DFT results

## SnO (Cmce)
rev-vdW-DF2 results
formation energy: -1.33 eV/atom
experiment: SnO (P4/nmm): formation enthalpy = -285.8 kJ/mol (298 K, Barin thermochemical tables)

## trigonal In₃Al₃N₅P (P3m1)
r2SCAN+rVV10 results
volume: 14.3 Å³/atom

## cubic Si₃C₅ (P-43m)
DFT (PBE) results
remark: without LO-TO splitting
highest zone-center phonon frequency: 889 cm-1

## monoclinic PtNi₇Ge₇Si (Cm), +1.6% biaxial strain in (001), no Poisson relaxation
DFT (PBEsol) results
mean distance to the nearest neighbour: 2.349 Å
shortest distance from Ge to its first shell of neighbours: 2.327 Å
longest distance from Ge to its first shell of neighbours: 2.867 Å

## rhombohedral TiV₃O₆ (R3)
HSEsol results
theoretical band gap: 0.00 eV

## NaCuO2 (Cmc21)
WC results
theoretical band gap: 1.00 eV

## trigonal TiSn₂S₃Se₃ (P3m1), (0001) biaxial strain, ε = -2.25%
PET-OMat-S+D3(BJ) (machine-learned potential) results
volume: 22.2 Å³/atom

## hexagonal tungsten(IV) sulfide (P6₃/mmc), -3% biaxial strain in (0001), no Poisson relaxation
PBE+D3(BJ) results
lowest optical phonon at the zone centre (negative if imaginary): 33.54 cm⁻¹
mean electronic relative permittivity: 11.77
long-wavelength refractive index (mean over directions): 3.431
experiment: unstrained WS2 (3R, R3m): electronic permittivity = 6.8 (along c, from reflectance at 0.83 um, at liquid-nitrogen temperature); unstrained WS2 (P63/mmc): refractive index = 3.75 (at 1550 nm, in the basal plane, spectroscopic ellipsometry)

## orthorhombic Ga₃AlP₂As₂ (Pmm2)
DFT (PBE) results
longest distance from Al to its first shell of neighbours: 2.460 Å

## trigonal Mg₃H₄O₅ (P-3m1)
rev-vdW-DF2 results
bulk modulus: 59 GPa

## orthorhombic GeS (Pnma)
DFT-LDA results
shear modulus (Hill average): 33.02 GPa
Young's modulus (Hill average): 79.77 GPa
Poisson's ratio (Hill average): 0.208

## orthorhombic HfZrTi₂O₈ (C222), [010] axis strained uniaxially by -1.5%
mBJ results
remark: doubtful
mean electron effective mass: 1.09 m_e

## tetragonal BaSrZr₂O₆ (P4/mmm), (001) biaxial strain, ε = +3%
HSE06@PBE results
theoretical band gap: 4.87 eV

## orthorhombic NbMoReWS₈ (Pmm2), (010) biaxial strain, ε = -1%
r2SCAN+D3(BJ) results
lattice constant a: 3.204 Å
lattice constant b: 11.98 Å
lattice constant c: 5.492 Å
density: 6.420 g/cm³
mean distance to the nearest neighbour: 2.396 Å
shortest distance from W to its first shell of neighbours: 2.406 Å

## rhombohedral PdAu (R-3m), (0001) biaxial strain, ε = +0.8%
DFT (PBE) results
volume: 16.9 Å³/atom

## monoclinic WO3 (P21/c), at 4 GPa
DFT (PBE) results
remark: doubtful
hole mass (harmonic mean over directions): 1.782 m_e

## tetragonal BaPbTi₂O₆ (P4/mmm)
DFT (PBE) results
remark: doubtful: it includes the strain energy of another functional's geometry
formation energy: -2.67 eV/atom

## monoclinic AlGa₃O₆ (Cm), [001] axis strained uniaxially by +1%
DFT (PBE) results
mean electron effective mass: 0.26 m_e

## rhombohedral germanium(II) selenide
GW (G0W0 from PBE) results
remark: doubtful: the step to a band edge, which was taken from another method's bands, may not hold here
theoretical band gap: 0.21 eV
experiment: GeSe (Pnma): band gap = 1.0 eV (single crystal, optical absorption)

## tetragonal MnAu₂ (I4/mmm)
revPBE results
remark: without LO-TO splitting
highest zone-center phonon frequency: 173 cm-1

## GeBiInTe₄, nanosheet
DFT (PBEsol) results
remark: doubtful: the gap is so narrow that the bands may be crossed or inverted
theoretical band gap: 0.02 eV

## vanadium oxymonochloride, nanosheet
HSEsol results
largest spin moment on one atom: 1.856 μB

## AgAlTe2 (I-42d)
DFT-LDA results
remark: doubtful
mean electronic relative permittivity: 9.271
long-wavelength refractive index (mean over directions): 3.045

## B1 lithium chloride, +2% biaxial strain in (001), no Poisson relaxation
DFT (PBEsol) results
mean distance to the nearest neighbour: 2.532 Å
shortest distance from Cl to its first shell of neighbours: 2.532 Å
longest distance from Cl to its first shell of neighbours: 2.583 Å

## rhombohedral Si₂GeSn (R3m)
DFT (r2SCAN) results
remark: doubtful: the gap is so narrow that the bands may be crossed or inverted
theoretical smallest direct gap: 0.243 eV

## cubic Cs₂AgTiF₆ (Fm-3m)
r2SCAN+rVV10 results
remark: doubtful: the average over energy may be far from the value at the Fermi level itself, and can even change the other way
density of states within about 0.2 eV of the Fermi level: 0.768 states/eV per atom

## rhombohedral AgAlPt₃O₈ (R3m), (0001) biaxial strain, ε = -2%
DFT (PBEsol) results
lattice constant a: 5.984 Å
lattice constant c: 14.47 Å
density: 9.415 g/cm³
mean distance to the nearest neighbour: 1.988 Å
shortest distance from Al to its first shell of neighbours: 1.931 Å
longest distance from Al to its first shell of neighbours: 2.159 Å

## orthorhombic barium indium oxide (Pmm2)
DFT (r2SCAN) results
theoretical band gap: 0.89 eV
experiment: Ba2In2O5 (Ima2): optical gap = 2.94 eV (at an unstated temperature, by diffuse reflectance spectroscopy, on a polycrystal)

## W4SeS7 (R3m), -0.5% biaxial strain in the (0001) plane
HSE06@PBE results
theoretical band gap: 1.39 eV

## orthorhombic elemental selenium (Pmma), (100) biaxial strain, ε = -1.2%
vdW-DF2 results
density of states within about 0.2 eV of the Fermi level: 0.640 states/eV per atom
energy relative to the unstrained cell: 1.871 meV/atom
mean in-plane stress, positive in tension: -0.901 GPa

## AgAsO3 (R3m)
rSCAN results
formation energy: -0.58 eV/atom

## MgZnSc4O8 (F-43m)
DFT (PBEsol) results
volume: 11.8 Å³/atom